At the r²SCAN level, a fluorine-for-oxygen substitution (6-fold site) in Sn$_{2}$PbBaO$_{6}$ [Amm2, orthorhombic] (with 16.7% fluorine) shows a lattice parameter along the a axis of 8.852 Å, a b-axis lattice constant of 5.894 Å, a lattice parameter c of 5.921 Å, a ⟨d⟩ from the doped site to its 2 NNs of 2.362 Å and a relative change in volume per atom of 10.94 %.
According to GGA-PBE, CoMgO$_{2}$ [Pmn2$_{1}$, orthorhombic] (remark: not the ground state) has a lattice parameter along the a axis of 3.281 Å, a b-axis lattice constant of 5.665 Å, a lattice parameter c of 5.192 Å, a ρ of 3.966 g/cc, a mean nearest-neighbour distance of 1.982 Å and a shortest nearest-neighbor distance of 1.979 Å.
According to GGA-PBEsol, a lead-for-antimony substitution (site 3 of 4) in a sheet of ordered Sb$_{2}$S$_{1.5}$Se$_{0.5}$Te (substitution level 1/16) has a lattice parameter along the a axis of 4.001 Å, a b-axis lattice constant of 6.974 Å, an out-of-plane distance between the outermost atoms of 7.073 Å, a ⟨d⟩ from the doped site to its 6 NNs of 3.072 Å and a relative variation of the area per atom of -0.063 %.
Experimentally, Cu (Fm-3m) has a = 3.61 Å (cubic). At the GGA-PBEsol level, Cu (copper) shows a lattice parameter along the a axis of 3.579 Å.
According to PBE+D3(BJ), a zinc-for-gallium substitution (site 1 of 2) in epsilon-gallium telluride (substitution level 1/16) has a lattice parameter along the a axis of 4.095 Å, a lattice parameter c of 16.20 Å, a ⟨d⟩ from the doped site to its 4 NNs of 2.574 Å and a relative change in volume per atom of -1.254 %.
Measurements on MgGeO3 (C2/c) find a = 9.59, b = 8.923, c = 5.155 Å (high clinopyroxene, 40 K, X-ray powder diffraction, on the paper's own axes). Measurements on MgGeO3 (ilmenite, R-3) find a density of 4.97 g/cm³. According to GGA-PBEsol, clinopyroxene magnesium metagermanate [C2/c, monoclinic] has a lattice parameter along the a axis of 9.615 Å, a b-axis lattice constant of 8.944 Å, a lattice parameter c of 5.177 Å, a ρ of 4.402 g/cc, a mean nearest-neighbour distance of 1.806 Å and a β (conventional cell) of 100.8 deg.
According to r²SCAN, Zn substituting for B in BN [F-43m] (1 in 27) has a lattice parameter along the a axis of 3.646 Å, a ⟨d⟩ from the doped site to its 4 NNs of 1.809 Å and a relative change in volume per atom of 3.045 %.
According to GGA-PBE, a phosphorus-for-sulfur substitution in a sheet of WSSe (substitution level 1/12) has a lattice parameter along the a axis of 3.264 Å, an out-of-plane distance between the outermost atoms of 3.248 Å, a ⟨d⟩ from the doped site to its 3 NNs of 2.411 Å and a relative variation of the area per atom of 0.697 %.
According to LDA, CaHf2O5 [Cmcm] has a lattice parameter along the a axis of 3.909 Å, a b-axis lattice constant of 10.57 Å and a lattice parameter c of 10.77 Å.
At the GGA-PBEsol level, AlOs$_{2}$Ta [Fm$\bar{3}$m, cubic] shows a lattice parameter along the a axis of 6.172 Å.
In experiments on Sb2Se3 (Pnma), a = 11.781, b = 3.977, c = 11.631 Å (powder X-ray diffraction, on the paper's own axes) and the density is 5.81 g/cm³ (orthorhombic). At the rev-vdW-DF2 level, orthorhombic antimony selenide shows a lattice parameter along the a axis of 11.90 Å, a b-axis lattice constant of 4.021 Å, a lattice parameter c of 11.44 Å, a ρ of 5.832 g/cc, a mean nearest-neighbour distance of 2.702 Å and an average interlayer spacing of 5.949 Å.
According to GGA-PBE, MoSiC2 [R3m] has a lattice parameter along the a axis of 3.112 Å, a lattice parameter c of 16.75 Å, a ρ of 5.251 g/cc, a mean nearest-neighbour distance of 1.936 Å and a shortest nearest-neighbor distance of 1.878 Å.